Calculations on tetragonal Na2MgSi (P4/nmm, no. 129) with HSE06+D3 yield a calculated smallest direct gap of 0.94 eV, a ρ of 2.12 g/cm^3 and an E_hull (compound itself excluded from the hull) of -19 meV per atom. With r2SCAN+U, we obtain for tetragonal NpWO6 (P4/nmm, no. 129) (remark: without LO-TO splitting) a top zone-centre optical mode of 996 cm-1. Experimentally, ZnP2O6 (phase not stated) has a formation enthalpy of -497.9 kcal/mol, or -2.399 eV/atom (single crystal, 298.15 K). With HSE06, we obtain for α-ZnP2O6 an enthalpy of formation of -2.15 eV per atom. Calculations on orthorhombic LiMg2AlO4 (Cmmm, no. 65) with r²SCAN yield an ion-clamped dielectric constant (r²SCAN) of 2.94. In the lab, YI3 (R-3) shows a formation enthalpy of -615.2 kJ/mol (298 K, solution calorimetry in 4 N HX). Calculations on rhombohedral YI3 (R-3c, no. 167) with r²SCAN yield an enthalpy of formation of -1.58 eV per atom. Calculations on rhombohedral KInO2 (R-3m, no. 166) with r²SCAN yield an enthalpy of formation of -1.82 eV per atom. With r²SCAN, we obtain for tetragonal Ba6Sn2NBr (I4/m, no. 87) a ρ of 4.90 g/cm^3, an E_hull (compound itself excluded from the hull) of 38 meV per atom and an E_coh of 3.49 eV per atom. Calculations on tetragonal La2Be2SiO7 (P-421m, no. 113) (temperature: 300) with Boltzmann equation in PBEsol yield a mean κL at room temperature (BTE, PBEsol) of 7.52 W/m·K, a PBEsol Boltzmann-transport lattice thermal conductivity κl along the lowest-κ direction at room temperature of 7.25 W/m·K, a max/min anisotropy ratio of κ_lat at room temperature from Boltzmann transport calculations using the PBEsol functional of 1.11, a phonon ⟨Γ/ω⟩ at room temperature (PBEsol, BTE) of 1.84 % and a fraction of lattice thermal conductivity due to wave-like tunneling at room temperature from the Boltzmann transport equation with PBEsol of 6.99 %. Calculations on monoclinic YTa3N6 (P21/m, no. 11) with Boltzmann equation in r2SCAN yield a fractional contribution of intermode tunnelling to κph at room temperature from the phonon Boltzmann equation in r2SCAN of 27.86 %, a highest-to-lowest directional ratio of lattice thermal conductivity κl at room temperature obtained by solving the BTE with r2SCAN force constants of 3.16, a κ_lat along the lowest-conductivity axis (T = 300 K, BTE, r²SCAN) of 1.54 W/m·K, an average phonon linewidth-to-frequency ratio at room temperature from the Boltzmann transport equation with r2SCAN of 5.22 % and an average κL at room temperature (BTE, r2SCAN) of 2.73 W/m·K. With Boltzmann equation in PET-MAD, on a structure that the potential relaxed and DFT didn't, we obtain for orthorhombic NaMgBi (Pbca, no. 61) (temperature: 300) an orientationally averaged κph at room temperature from the BTE with MLIP force constants of 0.90 W/m·K, a largest eigenvalue of the κl tensor at room temperature (MLIP + BTE) of 0.99 W/m·K, a smallest principal value of the MLIP-based BTE lattice thermal conductivity tensor at room temperature of 0.84 W/m·K, a ratio of maximum to minimum directional lattice thermal conductivity at room temperature from the Boltzmann transport equation with a machine learning interatomic potential of 1.18, an average lattice thermal conductivity without isotope scattering at room temperature from the Boltzmann transport equation with a machine-learned interatomic potential of 0.91 W/m·K and an average phonon linewidth-to-frequency ratio at room temperature from the Boltzmann transport equation with a machine-learned interatomic potential of 3.90 %. With r²SCAN, we obtain for orthorhombic SrPbAl4O8 (Pmn21, no. 31) a calculated band-gap energy of 4.66 eV. With r²SCAN, we obtain for Al2TiO5 (Pnma) a calculated smallest direct gap of 3.55 eV. Calculations on rhombohedral CdSnO3 (wavelength: 355, thickness: 2000, diameter: 80, bias: 5, gap: HSE06, bands: semilocal) with a photodiode's simulation (drift-diffusion, with HSE06's gap and AMSET on r2SCAN's bands) yield a photodiode cut-off frequency of 2.76 GHz, a photodiode quantum efficiency (QE) at 355 nm of 94 %, a product of 3 dB bandwidth and QE of 2.60 GHz and a saturation photocurrent per unit area of 357.5 A/cm². Experimentally, CaO (cubic, Fm-3m) has a formation enthalpy of -635.1 kJ/mol (298 K). With HSE06, we obtain for hexagonal CaO (P63/mmc, no. 194) an enthalpy of formation of -2.83 eV per atom. With r2SCAN+U, we obtain for tetragonal CuPtO2 (I-4m2, no. 119) a B0 of 181 GPa. With HSE06, we obtain for monoclinic PbNb2O6 (C2/c, no. 15) a calculated band-gap energy of 3.98 eV. Calculations on orthorhombic ZnB12C2 (Imma, no. 74) with r²SCAN yield a modulus of rigidity of 189 GPa and an E-modulus of 448 GPa. With Boltzmann equation in PET-MAD, on a structure that the potential relaxed and DFT didn't, we obtain for tetragonal ordered CdSe0.5S0.5 (I-42d, no. 122) (temperature: 300) an orientationally averaged κph at room temperature from the BTE with MLIP force constants of 6.47 W/m·K, a largest eigenvalue of the κl tensor at room temperature (MLIP + BTE) of 6.56 W/m·K, a smallest principal value of the MLIP-based BTE lattice thermal conductivity tensor at room temperature of 6.30 W/m·K, a ratio of maximum to minimum directional lattice thermal conductivity at room temperature from the Boltzmann transport equation with a machine learning interatomic potential of 1.04, an average lattice thermal conductivity without isotope scattering at room temperature from the Boltzmann transport equation with a machine-learned interatomic potential of 6.57 W/m·K and an average phonon linewidth-to-frequency ratio at room temperature from the Boltzmann transport equation with a machine-learned interatomic potential of 2.57 %. With r²SCAN, we obtain for Hf3B2N2 (R-3m) an atomic volume of 10.9 Å^3/atom. Calculations on Nd2B5C3 (Amm2) with r²SCAN yield a lowest principal value of ρe-ph at room temperature from the r2SCAN functional of 17.73 uOhm cm, a resistivity anisotropy ρ_max/ρ_min (r2SCAN) of 1.13, a phonon-limited resistivity at 77 K from the Ziman formula (r2SCAN) of 1.83 uOhm cm, a temperature coefficient of resistivity (TCR) due to electron-phonon scattering at room temperature of 0.476 % per K, a Drude relaxation time at room temperature (r2SCAN) of 18.2 fs and a plasma energy ħω_p (r2SCAN) of 3.80 eV. With r²SCAN, we obtain for tetragonal AgGaSi2As2P2 (P-4, no. 81) an enthalpy of formation of -0.19 eV per atom. With PBEsol, we obtain for the (10-11) surface of TiMo2C2 (P-3m1) a surface energy γ of 2.57 J/m^2. Calculations on monoclinic As2Se2S (P21, no. 4) with r2SCAN+rVV10 yield a B0 of 18 GPa. With r²SCAN, we obtain for the (01-12) surface of rhombohedral CoAlO3 (R3c, no. 161) (nonmagnetic calculation) (remark: may be polar) a surface energy γ of 1.87 J/m^2. With DD-r2SCANH with spin-orbit coupling, we obtain for α-SrCN2 (Pnma) a calculated band-gap energy of 6.32 eV. Calculations on orthorhombic Ta3Mo3N4 (Amm2, no. 38) with r²SCAN yield a modulus of rigidity of 185 GPa and an E-modulus of 467 GPa. With r²SCAN, we obtain for the (100) surface of monoclinic HfO2 (C2/m, no. 12) an ionisation energy of 8.00 eV. Calculations on monoclinic Ca2YC6 (C2/m, no. 12) with r²SCAN yield a ΔR between polarizations at 633 nm of 30 points, an avg. imaginary dielectric constant from band-to-band transitions (800–2500 nm) of 3.5, a mean absorption cross section per unit volume of a small sphere in water at wavelengths from 700 to 1350 nm of 25.4 μm² per μm³ and a mean absorption cross section per unit volume of a small sphere in water at wavelengths from 400 to 700 nm of 14.3 μm² per μm³. Calculations on cubic Ba4In10Sn13 (I-43m, no. 217) with r²SCAN yield a ρ of 6.02 g/cm^3, an E_hull (compound itself excluded from the hull) of 19 meV per atom, an E_coh of 3.07 eV per atom and a Fermi-level density of states of 0.55 per eV per atom. Calculations on orthorhombic La2Sc2O5 (Imma, no. 74) with Boltzmann transport in two models of scattering (r2SCAN's bands fitted to HSE06's, with spin-orbit coupling) yield a two-signed S(300 K) of -22 μV/K. Calculations on triclinic Be3GePN5 (P1, no. 1) with r²SCAN yield a B0 of 221 GPa. With r²SCAN, we obtain for LiCuF4 (I4/mcm) a magnetization M of 0.00 μ_B/atom.